Calculated properties

- TiAl3Cu12 [#42]: optPBE-vdW DOS within ~0.4 eV of E_F 0.320 states/eV per atom
- YCu [Cmcm], on the lattice of YAu: r2SCAN aggregate shear-wave velocity V_S 1.489 km s⁻¹, θ_D from the mean sound velocity 173.9 K [lab value: unstrained YCu (Pnma): Debye temperature = 260 K (calorimetric, calorimetry 2-80 K)]
- Ti4PbSiC2 [#187]: LDA E_f -0.8 eV/atom
- MnFe3PtNi3 [#8]: MACE-MPA-0 (machine-learned potential) (remark: not the ground state) atomic volume 12 Å3/atom
- CCl3F3Sn [#12]: LDA harmonic mean of the directional hole effective masses 2.490 m0
- HfSnPt2Te8 [#10]: LDA (remark: doubtful: it includes the strain energy of another functional's geometry) E_f -0.3 eV/atom
- Mn2Ge [#194]: PBEsol atomic volume 12 Å3/atom
- BaSrCuP2 [#36], (001) plane strained biaxially by +1%: r2SCAN atomic volume 27 Å3/atom
- CsNpCuS3 [#63], +2% axial strain in the [010] direction: PBEsol magnetic moment 0.5 μB per atom
- RbTlRuF6 [#216]: PBEsol magnetic moment 0.2 μB per atom
- ZrS3 [#63], at a pressure of 4.5 GPa: vdW-DF atomic volume 21 Å3/atom
- NpSO5, freestanding sheet, +3.6% in-plane biaxial strain: N12 largest on-site spin moment 1.118 μ_B
- NbCo3Ni2 [#123]: WC DOS within ~0.2 eV of E_F 1.497 states/eV per atom, spin polarization near the Fermi level -63.15 %, largest on-site spin moment 1.702 μ_B, magnetocrystalline anisotropy energy E_MCA (positive favors an easy axis) 0.023 meV atom⁻¹, MAE per unit volume (positive for easy-axis anisotropy) 0.315 MJ/m³, orbital magnetic moment of the most magnetic element 0.092 μ_B
- Sc4BiSe3 [P2/c]: PBEsol DOS within ~0.4 eV of E_F 0.541 states/eV per atom, ΔE vs. I4/mmm order -29.61 meV atom⁻¹
- Sc2NbMo3 [#166]: PET-MAD-S 1.6 (machine-learned potential) G_H 58.39 GPa, Young's modulus (Voigt–Reuss–Hill average) 154.0 GPa, elastic modulus C11 227.3 GPa, elastic modulus C12 111.7 GPa, elastic modulus C13 87.67 GPa, elastic modulus C33 245.3 GPa
- YInPb2O7 [#74]: HSE06 computed energy band gap 1.6 eV